PBEsol predicts that Ba2LuO3F (P4/nmm) (remark: without LO-TO splitting) has a highest optical phonon frequency at Γ of 572 cm^-1.

When In3P2Sb (alloy, F-43m) is measured, the highest zone-centre phonon is 295 cm⁻¹ (film, room-temperature Raman scattering). PBEsol gives In3P2Sb (I-4m2) (at 3 GPa) (remark: without LO-TO splitting) a highest optical phonon frequency at Γ of 318 cm^-1.

PBEsol predicts that orthorhombic CuAu2SrGe (Imm2) (remark: without LO-TO splitting) has a highest optical phonon frequency at Γ of 226 cm^-1.

MACE-MPA-0 (machine-learned potential) predicts that cubic SnZnRhRu (F-43m) (remark: without LO-TO splitting) has a highest optical phonon frequency at Γ of 186 cm^-1.

PBEsol gives Hf2Ti2CN3 (P-3m1) (remark: without LO-TO splitting) a highest optical phonon frequency at Γ of 726 cm^-1.

r2SCAN predicts that LaAgMo2O8 (I-4) (+3% biaxial strain in the (001) plane, other dimensions held) (remark: without LO-TO splitting) has a highest optical phonon frequency at Γ of 888 cm^-1.

r2SCAN gives monoclinic Ca4PNBr2 (P2/m) (remark: without LO-TO splitting) a highest optical phonon frequency at Γ of 379 cm^-1.

optB88-vdW predicts that antiperovskite SnCa3O (Pm-3m) (remark: without LO-TO splitting) has a highest optical phonon frequency at Γ of 303 cm^-1.

rVV10 predicts that rhombohedral VN2S6 (R3) ((0001) biaxial strain, ε = +0.75%) (remark: without LO-TO splitting) has a highest optical phonon frequency at Γ of 696 cm^-1.

r2SCAN gives Ba10MgCd (I4/mmm) (remark: without LO-TO splitting) a highest optical phonon frequency at Γ of 149 cm^-1.

HSE06 gives hexagonal Cu2Sr (P6/mmm) (lattice parameters set to SrZn2 values) (remark: without LO-TO splitting) a highest optical phonon frequency at Γ of 108 cm^-1.

r2SCAN gives monoclinic NbCuO3 (C2/m) (+2.4% equibiaxial strain in (001), other strain components zero) (remark: without LO-TO splitting) a highest optical phonon frequency at Γ of 883 cm^-1.

WC gives tetragonal SnLi2MgTe4 (I-4) (at 2 gigapascals) (remark: without LO-TO splitting) a highest optical phonon frequency at Γ of 387 cm^-1.

r²SCAN+D3(BJ) predicts that rhombohedral AgCaSeCl (R-3m) (remark: without LO-TO splitting) has a highest optical phonon frequency at Γ of 260 cm^-1.

HSE06 predicts that PtCoZnGa (F-43m) (remark: not the ground state; without LO-TO splitting) has a highest optical phonon frequency at Γ of 193 cm^-1.

HSE06 gives cubic IrCdNaH6 (F-43m) (at 2.5 gigapascals) (remark: without LO-TO splitting) a highest optical phonon frequency at Γ of 2163 cm^-1.